Task: estimate the MACE-MPA-0 (machine-learned potential) result for BaNi2Si (barium nickel silicide) (space group P63/mmc, #194).
Answer: elastic modulus C44 14.73 GPa, νH 0.319, longitudinal sound speed in the polycrystalline material 4.422 km s⁻¹, vt (polycrystal) 2.281 km s⁻¹ and Debye temperature from elastic constants 279.5 K

Task: estimate the PBEsol+D3(BJ) result for CuSi (space group F-43m).
Answer: density of states within about 0.2 eV of the Fermi energy 0.590 states/eV per atom, ⟨vF⟩ 9.200 10⁵ m/s and energy relative to the Immm phase 754.4 meV/atom

Task: estimate the rSCAN result for CsCl-type ScRu.
Answer: density of states within about 0.2 eV of the Fermi energy 0.829 states/eV per atom and ⟨vF⟩ 5.723 10⁵ m/s

Task: estimate the AM05 result for anti-rutile Ti2N (ε_[001] = -1.5%, uniaxial).
Answer: V/N 11.9 Å3/atom
In the lab, unstrained Ti2N (P42/mnm) shows a volume of 12.37 Å³/atom (diffraction).

Task: estimate the hybrid DFT (HSE06) result for USn intermetallic (space group P63/mmc, #194).
Answer: magnetic moment 1.59 μ_B/atom

Q: What does AM05 give for Au8Zn3 intermetallic (space group C2/m, #12)?
A: The V/N is 16.2 Å3/atom.

Task: estimate the DFT-PBEsol result for TaOsAgO6 (tantalum osmium silver oxide) (space group P312, #149) (ε_biax = +1% in the (0001) plane).
Answer: density of states within about 0.2 eV of the Fermi energy 0.458 states/eV per atom, spin polarization around the Fermi energy 28.78 %, largest local spin magnetic moment μ_spin 1.214 μ_B, E_strained − E_unstrained 1.731 meV/atom and ⟨σ∥⟩ (tension positive) 2.453 GPa

Task: estimate the r²SCAN+D3(BJ) result for PF5 (space group P4/n, #85).
Answer: D_calc 2.881 g/cm3, mean nearest-neighbour distance 1.558 Å, unit-cell parameter a 5.778 Å, c lattice constant 4.350 Å and average nearest-neighbor distance at the 5-coordinate P site 1.563 Å

Q: What does hybrid DFT (HSE06) give for GaB3NPAs2 (space group Cm, #8)?
A: The calculated E_gap is 1.17 eV.

Q: What does DFT (LDA) give for GaFe (space group P4/mmm) (on the lattice of PtFe)?
A: The density of states within about 0.4 eV of the Fermi energy is 1.689 states/eV per atom and the largest local spin magnetic moment μ_spin is 1.375 μ_B.

Q: What does DFT-PBEsol give for Nb2TaSiGe5 (space group C2) (+1.2% biaxial strain in the (001) plane)?
A: The density of states within about 0.2 eV of the Fermi energy is 0.383 states/eV per atom, the E_strained − E_unstrained is 4.930 meV/atom and the ⟨σ∥⟩ (tension positive) is 4.147 GPa.

Q: What does MACE-MPA-0 (machine-learned potential) give for Nb3Mo2WC2N4 (space group Cm, #8)?
A: The polycrystalline shear modulus in the Voigt-Reuss-Hill approximation is 149.6 GPa, the VRH-averaged elastic modulus E is 395.3 GPa, the νH is 0.322, the longitudinal sound speed in the polycrystalline material is 7.736 km s⁻¹, the vt (polycrystal) is 3.967 km s⁻¹ and the Debye temperature from elastic constants is 600.4 K.

Q: What does DFT (r2SCAN) give for Y2Ir2Co intermetallic (space group Immm, #71) (under 15 GPa)?
A: The magnetic moment is 0.38 μ_B/atom.

Q: What does r²SCAN0 give for ordered CuGa0.5Al0.5S2 (space group Fmm2, #42)?
A: The calculated E_gap is 3.13 eV.

Task: estimate the DFT (r2SCAN) result for Ta2FeSi2 (tantalum iron silicide) (space group P4/mbm, #127) (under 8 GPa).
Answer: V/N 13.6 Å3/atom

Task: estimate the TPSS result for wurtzite Si0.5Ge0.5.
Answer: calculated minimum direct band gap 0.491 eV